Computed values

According to DFT-PBEsol, Ge₃SSeTe (Cm) has a volume per atom of 22.3 Å^3/atom.
According to DFT-PBEsol, Fe₂CoNi (Cmcm) has a lattice parameter a of 5.275 Å, a unit-cell parameter b of 8.202 Å, a lattice parameter c of 4.046 Å, a mass density of 8.700 g/cm^3, an average distance from each atom to its closest neighbor of 2.387 Å and a separation of the closest pair of atoms of 2.381 Å.
At the PET-MAD-S 1.6+D3(BJ) (machine-learned potential) level, In₄YGaAl₆N₁₂ (P1) shows a bulk elastic modulus of 175 GPa.
At the PBE+D3 level, ordered GaSe₀.₅S₀.₅ (P3m1) shows a volume per atom of 23.6 Å^3/atom.
According to DFT-PBEsol, the Ga_Zn defect in CaZn₂Sb₂ (P-3m1) (1 in every 12 substituted) has a N(E) within ~0.4 eV of E_F of 0.134 states/eV per atom.
According to rev-vdW-DF2, a sheet of Mn2PAsS6 (Cm) (1 layer) has a cleaving energy of 0.13 J/m2.
At the DFT-r2SCAN level, ordered Cd₀.₅Zn₀.₅S₀.₅Se₀.₅ (P3m1) shows a theoretical widest gap in the density of states around E_F of 1.147 eV and a theoretical ε(lowest unoccupied) − ε(highest occupied) of 1.147 eV. In experiments on Cd0.5Zn0.5S0.5Se0.5 (wurtzite, P63mc), the band gap is 2.45 eV (film, 300 K, optical transmission).
According to DFT-PBEsol, the Si_Al defect (4-fold site) in Al₂NP (R3m) (12.5% Si substitution) has a lattice parameter a of 3.430 Å, a lattice parameter c of 17.34 Å, a mean dopant–nearest-neighbour distance of 1.827 Å and a volume change per atom of -1.462 %.
According to PET-MAD-S 1.6 (machine-learned potential), ordered CaTe₀.₂₅Se₀.₇₅ (Pm-3m) has a bulk elastic modulus of 48 GPa.
According to DFT-PBEsol, ordered TaW₁.₅Mo₀.₅ (Cmm2) has a volume per atom of 16.2 Å^3/atom.
At the DFT-PBEsol level, the (001) surface of C49 TiSi2 (Cmcm) (5.3 Å film) shows an average distance from each atom to its closest neighbor of 2.482 Å, a film thickness (nucleus to nucleus) of 3.758 Å and a separation of the closest pair of atoms of 2.379 Å.
According to PET-OMAD-S (machine-learned potential), ordered BiSeI₀.₇₅Br₀.₂₅ (Pm) has a bulk elastic modulus of 15 GPa.